Computed values

## O6PdSb2 [P321, trigonal]
r²SCAN results
cell volume per atom: 11.6 Å3/atom

## TlAlF4 (thallium tetrafluoroaluminate) [P4/mmm, tetragonal]
r²SCAN results
cell volume per atom: 14.0 Å3/atom
measured: volume = 14.23 Å³/atom (diffraction)

## BaMnSe4Si [P21/m, monoclinic]
r²SCAN+rVV10 results
cell volume per atom: 26.4 Å3/atom

## CoGaRh2Sc4 [R-3m, rhombohedral]
r²SCAN results
cell volume per atom: 17.0 Å3/atom

## B6Ca2Ni3 [Cmmm, orthorhombic]
r²SCAN results
cell volume per atom: 10.5 Å3/atom

## CdCs2Np2Se6 [C2/m, monoclinic]
r²SCAN+rVV10 results
cell volume per atom: 34.3 Å3/atom

## Mg6AuZn2 [P-3m1]
r²SCAN results
cell volume per atom: 18.9 Å3/atom

## GeMg3N4Sr [I41/a, tetragonal]
r²SCAN results
cell volume per atom: 13.1 Å3/atom